First-principles data

r2SCAN run on BaSr₃Sc₂Ga₂O₁₀ (space group P2₁, no. 4) finished: volume = 14.5 Å³/atom
r²SCAN+rVV10 run on TlAgBi₂Se₄ (space group R3̄m, no. 166) finished: volume = 26.9 Å³/atom
r2SCAN run on Zr₃Ta₂CuSn₃ (space group P6₃/mcm, no. 193) finished: volume = 19.7 Å³/atom
r2SCAN run on YCu₂Ge₂ (space group I4/mmm, no. 139) finished: volume = 16.7 Å³/atom
r2SCAN run on LuHf₃Be₄Ge₃Si (space group P6̄m2, no. 187) finished: volume = 14.9 Å³/atom
r2SCAN run on MnAlB (space group Cmcm, no. 63) finished: volume = 10.5 Å³/atom
r²SCAN+rVV10 run on Hg2ZnAs2 (space group P212121) finished: volume = 24.5 Å³/atom
r2SCAN run on cristobalite-type PON (space group I2₁2₁2₁, no. 24) finished: volume = 12.4 Å³/atom
r²SCAN+rVV10 run on Sr₃LuBi₃ (space group P2₁3, no. 198) finished: volume = 34.2 Å³/atom
r2SCAN run on ScGaTi₂NbSbO₁₂ (space group Cm, no. 8) finished: volume = 11.0 Å³/atom
r2SCAN run on TlYCdTe₃ (space group Cmcm, no. 63) finished: volume = 33.8 Å³/atom
r2SCAN run on Ba₉Mn₇O₂₁ (space group R3̄c, no. 167) finished: volume = 14.6 Å³/atom
r2SCAN run on VFe₃ (space group Fm3̄m, no. 225) finished: volume = 12.1 Å³/atom
r2SCAN run on Al₂₀Si₄P₁₅ (space group Pmma, no. 51) finished: volume = 20.2 Å³/atom
r²SCAN+rVV10 run on hexagonal Mg₃BN₃ finished: volume = 12.3 Å³/atom; vs experiment: volume = 12.46 Å³/atom (diffraction)
HSE06 run on Ca2Hf5O12 (space group P1), no spin finished: volume = 12.5 Å³/atom
rev-vdW-DF2 run on Rb4Na2PdGe2S8 (space group P-1) finished: volume = 27.1 Å³/atom
r2SCAN run on BaAu2O2 (space group I41/amd) finished: volume = 19.2 Å³/atom
r2SCAN run on Ti₃Si₂N₆ (space group P3̄m1, no. 164) finished: volume = 10.3 Å³/atom
r²SCAN+rVV10 run on GaGe₂SbTe₆ (space group P1, no. 1) finished: volume = 33.5 Å³/atom
r²SCANh run on NaLaHg₂Ti₄O₁₂ (space group Imm2, no. 44) finished: volume = 11.4 Å³/atom
HSE06 run on Mg₂ZrTa₂O₉ (space group R3̄c, no. 167) finished: volume = 11.6 Å³/atom
r²SCAN0 run on Cs₆Lu₈O₁₂(O₂)₃ (space group P1̄, no. 2) finished: volume = 18.2 Å³/atom
PBEsol run on Hf3ZrB4N (space group Pmmm) finished: volume = 11.5 Å³/atom